DFT results

crystal	symmetry	case	functional	volume [Å³ per atom]	experiment
trigonal BaMgPd₂Zn₂	P-3m1	-	r2SCAN+SOC	21.5	-
tetragonal Li₂ZnSiTe₄	I-42m	-	DFT-r2SCAN	28.9	-
Cu3AuSn4Sb4	P-43m	-	SevenNet-0 (machine-learned potential)	24.3	-
Ta2CoAl3	R-3m	-	WC	14.5	-
monoclinic Sn₂HfGeN₄	Cm	+3% uniaxial strain parallel to [010]	DFT-PBEsol	15.5	-
orthorhombic Sr₂CuO₃ (distrontium copper trioxide)	Immm	-2% isotropic strain within the (010) plane	rMS-RPBEl	14.7	unstrained Sr2CuO3 (Immm): volume 14.54 Å³/atom (diffraction)
trigonal Sc₂S	P-3m1	+1.2% uniaxial strain parallel to [1-100]	DFT-r2SCAN	20.9	-
orthorhombic CaPbHf₂O₆	Imm2	+1% isotropic strain within the (100) plane	DFT-r2SCAN	13.6	-
Al3InP3Sb	Pmm2	-	GFN1-xTB (tight binding)	23.1	-
cubic perovskite BaMoO₃	-	-3% uniaxial strain parallel to [111]	DFT-PBEsol	12.8	-
tetragonal La₂Pd₂O₅	P4₂/m	-	DFT-PBEsol	13.7	volume 14.05 Å³/atom (diffraction)
rhombohedral HfV₂C₂	R-3m	-	MACE-MPA-0 (machine-learned potential)	11.6	-
cubic TaRuNiAl	F-43m	-	DFT-HSE06	13.9	-
TiO2	Pna21	+1% uniaxial strain along [010]	GFN1-xTB (tight binding)	21.2	unstrained TiO2 (P42/mnm): volume 10.38 Å³/atom (diffraction)
tetragonal K₃Au₂Br	P4/mmm	-	MACE-MPA-0 (machine-learned potential)	32.3	-
NaMgSb	F-43m	-	DFT-PBEsol	27.6	NaMgSb (P4/nmm): volume 27.57 Å³/atom (diffraction)